Calculated properties

| formula | space group | case | measured | method | remark | result |
|---|---|---|---|---|---|---|
| Ba3Au8Sn3 | C2/m | Cu substituting for Au (8-fold site), 12.5% Cu | - | DFT-LDA | - | near-Fermi-level density of states (DOS, window half-width ≈ 0.4 eV) 0.409 states/eV per atom |
| BaTeSe2 | C2/c | (001) facet, 10.8 Å film | - | HSE12 | doubtful: it includes the strain energy of another functional's geometry | surface energy γ 0.14 J m-2 |
| Ni5In3Sn2 | Cmcm | (110) surface, 7.9 Å film | - | HSE06 hybrid DFT | - | near-Fermi-level density of states (DOS, window half-width ≈ 0.2 eV) 0.381 states/eV per atom |
| MgCd2Zn5O8 | Pm | neutral O interstitial, 32-atom cell, from the pure elements | - | r2SCAN meta-GGA | - | E_f 1.55 eV |
| Zn3In2Ge3N8 | Pm | neutral N vacancy (site 6 of 8), 32-atom cell, from the pure elements | - | DFT (PBEsol) | - | E_f 1.60 eV |
| Co2V2O7 | C2/m | (010) facet, 8.5 Å film | - | HSEsol | - | EA 3.93 eV |
| NbW3Mo2 | P4/mmm | - | - | HSE06 hybrid DFT | - | near-Fermi-level density of states (DOS, window half-width ≈ 0.4 eV) 0.380 states/eV per atom |
| Ti5Sn | Cmmm | (100) facet, 4.0 Å film | - | SOGGA | - | near-Fermi-level density of states (DOS, window half-width ≈ 0.2 eV) 1.480 states/eV per atom |
| CrAuSe4 | P2/m | Mo substituting for Cr, 1 in 4 | - | PBEsol+DMFT | - | largest long-lived d-shell local moment in the paramagnetic state 3.251 Bohr magnetons; instantaneous d-shell moment (maximum over sites) 3.467 Bohr magnetons |
| Pt3S2Se4 | - | two-dimensional crystal | - | r2SCAN meta-GGA | - | ionization potential 6.02 eV |
| β-B3Si | - | - | band gap 2.0 eV (diffuse reflectance) | B1WC | - | calculated widest gap in the density of states around E_F 2.296 eV; calculated highest occupied to lowest unoccupied eigenvalue gap 2.296 eV |
| ZrIr | P21/m | - | - | r2SCAN meta-GGA | - | length of lattice vector a 3.428 Å; b lattice parameter 4.338 Å; lattice parameter c 9.993 Å |
| CoPtCu4 | P-3m1 | (10-10) surface, 13.5 Å film | - | BEEF-vdW | - | near-Fermi-level density of states (DOS, window half-width ≈ 0.2 eV) 0.593 states/eV per atom; spin polarisation near the Fermi level -40.60 %; highest spin moment of any atom 1.671 Bohr magnetons |
| In2SbBi | I-42d | (110) facet, 9.4 Å film | - | DFT (PBEsol) | - | surface energy γ 0.38 J m-2 |
| MnPt7Si2 | I4/mmm | (100) facet, 5.9 Å film | - | PET-OMat-S (machine-learned potential) | not the ground state | surface energy γ 1.74 J m-2 |
| Ti4AlN3 | P63/mmc | point defect Ca_Ti (3-fold site), 12.5% Ca | - | DFT (PBEsol) | doubtful | total spin magnetic moment of the cell 0.469 Bohr magnetons; highest spin moment of any atom 0.075 Bohr magnetons |
| Ru2CoAl3 | P4/mmm | - | - | PBEsol+DMFT | - | calculated E_g 0.00 eV |
| Mn2Fe3Ni3 | P4mm | - | - | DFT (PBEsol) | doubtful | length of lattice vector a 3.483 Å; lattice parameter c 6.992 Å |
| BiSb5Se3Te6 | P3m1 | neutral point defect Se_i, 45-atom cell, from the pure elements | - | r²SCAN+D3(BJ) | - | E_f 1.09 eV |
| Sr4Au2O | I4/mmm | - | - | MACE-MPA-0 (machine-learned potential) | - | formation energy from the elements -1.21 eV/atom |
| HfPt3Se8 | C2/m | sheet, 2 layers | - | rVV10 | - | EA 5.02 eV |
| Pd5HgSe | P4/mmm | neutral point defect V_Hg, 28-atom cell, from the pure elements | - | r2SCAN meta-GGA | - | E_f 2.24 eV |
| CsAgPSe3 | P21/c | neutral point defect V_Se (site 3 of 3), 24-atom cell, from the pure elements | - | r2SCAN meta-GGA | - | E_f 0.91 eV |
| PtInF6 | P-1 | neutral point defect V_Pt, 32-atom cell | - | r2SCAN meta-GGA | - | average outward displacement of the defect's nearest neighbors 0.335 Å; max. displacement of host atoms 0.492 Å |